| Formula | Space group | System | Functional | Remark | Result | experiment |
|---|---|---|---|---|---|---|
| Al₂Ni₂Ge | No. 164 | - | LDA | - | DOS within ~0.2 eV of E_F 0.260 states/eV per atom | - |
| NbMoPd | P4/nmm | +2% biaxial strain in the (001) plane | PBEsol | without LO-TO splitting | highest optical phonon frequency at Γ 255 cm^-1 | - |
| GaB₂P₃ | No. 44 | - | PBEsol | - | cell parameter a 3.370 Å; b-axis lattice constant 10.20 Å; cell parameter along the c axis 4.879 Å; ρ 3.650 g/cm^3; average nearest-neighbour interatomic distance 2.025 Å | - |
| BiTiSe₂ | No. 187 | - | PET-OMat-S (machine-learned potential) | - | lowest optical phonon frequency at Γ (imaginary shown as negative) 38.32 cm^-1 | - |
| TlInSe2O6F2 | Pm | - | LDA | - | cell volume per atom 15.1 Å³/atom | - |
| Mg4InNbO8 | F-43m | - | PBEsol | - | c44 80.85 GPa; Voigt-Reuss-Hill Poisson ratio ν_VRH 0.306; polycrystalline longitudinal sound velocity 6.910 km/s; transverse acoustic velocity v_T in polycrystalline form 3.654 km/s; elastic-constant Debye temperature T_D 540.0 K | - |
| α-mercury sulfide | - | +2.25% shear strain between [0001] and [1-100] | SevenNet-l3i5+D3(BJ) (machine-learned potential) | - | strain-induced change in total energy 0.765 meV/atom; shear stress τ 0.455 GPa | - |
| low cristobalite (silica) | - | - | r²SCAN | - | shear modulus (VRH average) 42.22 GPa; E_VRH 63.79 GPa; c11 56.27 GPa; c12 5.41 GPa; c13 -9.31 GPa; c33 45.71 GPa | shear modulus 39.1 GPa (single crystal, Brillouin scattering), Young's modulus 65.17 GPa (α-cristobalite, 298 K, isotropic aggregate average from single-crystal elastic constants), C11 59.4 GPa (single crystal, Brillouin scattering), C12 3.8 GPa (single crystal, Brillouin scattering), C13 -4.4 GPa (Brillouin scattering), C33 42.4 GPa (Brillouin scattering) |
| RhKTe₂ | No. 164 | - | PBEsol | - | bulk elastic modulus 46 GPa | - |
| HgCdSe₂ | No. 122 | - | r²SCAN | - | ρ 6.675 g/cm^3; average nearest-neighbour interatomic distance 2.664 Å; cell parameter a 6.161 Å; cell parameter along the c axis 12.35 Å; average nearest-neighbor distance at the 4-coordinate Se site 2.670 Å | - |
| Cu₂MgSiTe₄ | No. 121 | - | r²SCAN | without LO-TO splitting | highest optical phonon frequency at Γ 354 cm^-1 | - |
| NbTa₃CN₃ | No. 6 | - | HSE06 | - | DOS within ~0.2 eV of E_F 0.354 states/eV per atom | - |
| MgGa2Te4 | R-3m | - | r2SCAN+D3(BJ) | - | ΔE_f -0.55 eV atom⁻¹ | - |
| CrMo₃ | No. 71 | +2% biaxial strain in the (001) plane | r2SCAN+rVV10 | - | calculated band gap 0.00 eV | - |
| CaMg2Sb2 | P-3m1 | +1.5% uniaxial strain along [11-20], other dimensions held | r²SCAN | - | average nearest-neighbour interatomic distance 2.940 Å; shortest center-to-vertex distance in the Ca coordination polyhedron 3.276 Å; d_max from Ca to its first coordination shell 3.303 Å | - |
| AlGa₃N₂P₂ | No. 156 | +1.5% uniaxial strain along [11-20] | PET-OMat-S (machine-learned potential) | - | strain-induced change in total energy 1.480 meV/atom; uniaxial tensile stress (negative in compression) 1.991 GPa | - |